Simulation summary

Hg3S2Se (P3m1) by PET-OMat-S (machine-learned potential) (remark: without LO-TO splitting) => highest zone-center phonon frequency 252 cm-1
La2TiFeO6 (P4/mmm) by LDA => volume 11.1 Å³/atom
ReWMoO9 (P2/m), on the lattice of CrWMoO9 by revTPSS => density of states within about 0.4 eV of the Fermi level 0.119 states/eV per atom
Ni4AgCuSn2 (R-3m) by PET-OMat-S (machine-learned potential) => shear modulus (Hill average) 23.83 GPa, Young's modulus (Hill average) 67.65 GPa, elastic constant C11 224.5 GPa, elastic constant C12 114.1 GPa, elastic constant C13 88.96 GPa, elastic constant C33 230.2 GPa
MgCdTe2 (P-4m2), -1.2% uniaxial strain parallel to [001] by SevenNet-l3i5 (machine-learned potential) (remark: without LO-TO splitting) => highest zone-center phonon frequency 227 cm-1
Ca3NiReSe7 (I4mm), at 1.5 GPa by PET-OMAD-S (machine-learned potential) => volume 21.9 Å³/atom
CdZn7S6Te2 (P3m1) by PBEsol => volume 22.0 Å³/atom
Pb2BiNbO6 (P4/mmm), pressurized to 2 GPa by PBEsol => density of states within about 0.2 eV of the Fermi level 0.220 states/eV per atom
Ni8In3Bi (P-6m2) by PBEsol (remark: doubtful: it includes the strain energy of another functional's geometry) => formation energy 0.01 eV/atom
hexagonal cadmium selenide by LDA => volume 27.3 Å³/atom; vs measured: volume = 28.05 Å³/atom (diffraction)
nickel monosilicide (NiSi) (P63/mmc), input structure: wurtzite (B4) by RPBE => volume 16.1 Å³/atom; vs measured: NiSi (Pnma): volume = 12.09 Å³/atom (diffraction)
HfVSe4 (P4/mmm) by PBE => volume 21.9 Å³/atom
h-magnesium oxide (P63/mmc) by SevenNet-0 (machine-learned potential) => lowest optical phonon at the zone centre (negative if imaginary) 271.3 cm⁻¹
zinc-blende magnesium telluride by r2SCAN+D3(BJ) => volume 33.2 Å³/atom; vs measured: MgTe (P63mc): volume = 33.00 Å³/atom (diffraction)
In2SeS, two-dimensional crystal by r2SCAN => lowest optical phonon at the zone centre (negative if imaginary) 42.29 cm⁻¹
YNbO4 (P-4m2), at 10 GPa by r2SCAN => change in volume -4.817 %
TaVIr2 (P4/mmm) by r2SCAN (remark: doubtful: it includes the strain energy of another functional's geometry) => formation energy -0.58 eV/atom
LiBiPb2O6 (P4/mmm), on the lattice of LiBiHf2O6 by HSE06 => calculated band gap 0.94 eV
In2GaP2Sb (P3m1) by PET-MAD-S 1.6 (machine-learned potential) => shear modulus (Hill average) 26.90 GPa, Young's modulus (Hill average) 69.73 GPa, elastic constant C11 91.31 GPa, elastic constant C12 36.55 GPa, elastic constant C13 35.20 GPa, elastic constant C33 119.5 GPa
In2TeS (Fmmm), biaxial ε∥ = +3%, (010) plane by SevenNet-l3i5 (machine-learned potential) => volume 31.9 Å³/atom
NbZrC (P3m1) by r2SCAN => volume 15.5 Å³/atom
rock-salt SrSe (Fm-3m) by PBEsol => volume 29.7 Å³/atom; vs measured: volume = 30.23 Å³/atom (diffraction)
Pb2CaMoO6 (Fm-3m) by PBEsol => mean electron effective mass 0.68 m_e
TaNbN2 (Pmm2), biaxial ε∥ = +2%, (001) plane by PET-OMat-S (machine-learned potential) => energy relative to the unstrained cell 19.46 meV/atom, mean in-plane stress, positive in tension 13.57 GPa